DFT results

Q: What does rev-vdW-DF2 give for SnZnS2 [P-6m2]?
A: The average volume per atom is 27.9 Å3/atom.

Q: What does PBE give for HfTiS4 [Pc]?
A: The average volume per atom is 19.3 Å3/atom.

Q: What does rigid-ion Morse (force field) give for Ba3Ti2SnO9 [Amm2] (+2.4% uniaxial deformation along [001]) (remark: doubtful)?
A: The average volume per atom is 13.4 Å3/atom.

Q: What does RPBE give for Cd2ZnSTe2 [P3m1]?
A: The average volume per atom is 32.2 Å3/atom.

Task: estimate the PBEsol result for Hf2Rh [I4/mcm] (ε_biax = +2% in the (100) plane).
Answer: average volume per atom 19.2 Å3/atom

Task: estimate the MACE-MPA-0 (machine-learned potential) result for InSbNi2O6 [R3].
Answer: average volume per atom 11.4 Å3/atom

Task: estimate the MACE-MPA-0 (machine-learned potential) result for layered Li2MnO3 [C2/m] (ε_biax = -1.5% in the (001) plane).
Answer: average volume per atom 8.5 Å3/atom
Measurements on unstrained Li2MnO3 (C2/m) find a volume of 8.32 Å³/atom (diffraction).

Task: estimate the SevenNet-0 (machine-learned potential) result for AuBiZr2O6 [P4/mmm].
Answer: average volume per atom 14.3 Å3/atom

Q: What does r2SCAN give for Li2AuSb [F-43m]?
A: The average volume per atom is 17.5 Å3/atom.
As measured, it has a volume of 16.71 Å³/atom (diffraction).

Q: What does PET-OMat-S (machine-learned potential) give for ordered Sn0.5Ge0.5 [P3m1] (ε_biax = +1.2% in the (0001) plane)?
A: The average volume per atom is 30.8 Å3/atom.

Task: estimate the PET-OMAD-S (machine-learned potential) result for ordered Sn1.5Ge0.5C [I-4m2] (+0.75% uniaxial deformation along [110]).
Answer: average volume per atom 19.6 Å3/atom

Q: What does PET-OMat-S (machine-learned potential) give for HfV3C4 [C2/m]?
A: The average volume per atom is 9.9 Å3/atom.

Q: What does LDA give for TiSnTe4 [P3m1]?
A: The average volume per atom is 28.3 Å3/atom.

Task: estimate the MACE-MPA-0 (machine-learned potential) result for SnGeSi4 [P-1].
Answer: average volume per atom 23.1 Å3/atom

Task: estimate the GFN1-xTB (tight binding) result for ordered Al0.75Ga0.25P [P-43m].
Answer: average volume per atom 21.7 Å3/atom

Task: estimate the PBE result for Pb3MgNb2O9 [P-3m1].
Answer: average volume per atom 13.5 Å3/atom

Q: What does vdW-DF-C09 give for Ge2SbGaTe5 [P3m1]?
A: The average volume per atom is 28.4 Å3/atom.

Task: estimate the PET-OMAD-S (machine-learned potential) result for Mo3Sb2 [R-3m] (under 6 GPa pressure).
Answer: average volume per atom 18.3 Å3/atom

Task: estimate the MACE-MPA-0 (machine-learned potential) result for CuAl7 [Pmmm].
Answer: average volume per atom 15.8 Å3/atom

Task: estimate the PET-OMat-S (machine-learned potential) result for baddeleyite-type TiO2 [P21/c] (ε_biax = +1.6% in the (001) plane) (remark: doubtful: it relaxed to a cell whose proportions differ from the given one's by over 8%).
Answer: average volume per atom 10.7 Å3/atom
As measured, unstrained TiO2 (P21/c) has a volume of 8.68 Å³/atom (diffraction).

Q: What does PET-MAD-S 1.6 (machine-learned potential) give for ordered Ga0.5Al0.5N [R3m]?
A: The average volume per atom is 10.9 Å3/atom.

Q: What does PBEsol give for V6GaGe [Pm-3] (ε_biax = +2% in the (001) plane)?
A: The average volume per atom is 13.5 Å3/atom.

Q: What does r2SCAN give for beta-Sn3N4 [P63/m] (ε_biax = -2% in the (0001) plane)?
A: The average volume per atom is 16.2 Å3/atom.

Q: What does PBE give for Pb6S5Se [P-3m1] (ε_biax = +4.5% in the (0001) plane)?
A: The average volume per atom is 28.7 Å3/atom.

Task: estimate the PBE result for Ca2AuInO4 [P4/mmm].
Answer: average volume per atom 14.7 Å3/atom

Q: What does PET-MAD-S 1.6+D3(BJ) (machine-learned potential) give for Sc3GaN4 [Cmmm]?
A: The average volume per atom is 10.8 Å3/atom.

Task: estimate the PET-OMAD-S (machine-learned potential) result for fluorite-type NiSi2 (+1% uniaxial deformation along [111]).
Answer: average volume per atom 13.1 Å3/atom
In experiments on unstrained NiSi2 (Fm-3m), the volume is 13.17 Å³/atom (diffraction).

Task: estimate the PBEsol result for paraelectric LiNbO3 [R-3c].
Answer: average volume per atom 10.6 Å3/atom
In the lab, it shows a volume of 10.29 Å³/atom (diffraction).

Task: estimate the rev-vdW-DF2 result for ordered In0.5Ga0.5Se [P3m1] (-3% uniaxial deformation along [11-20]).
Answer: average volume per atom 26.8 Å3/atom

Task: estimate the MACE-MPA-0 (machine-learned potential) result for TiF [F-43m] (under 10 GPa pressure).
Answer: average volume per atom 12.3 Å3/atom

Q: What does EAM (force field) give for MgAg2 [Fd-3m]?
A: The average volume per atom is 19.5 Å3/atom.

Q: What does CHGNet 0.3.0 (machine-learned potential) give for Y2GaIn2As [Amm2] (under 1 GPa pressure)?
A: The average volume per atom is 23.4 Å3/atom.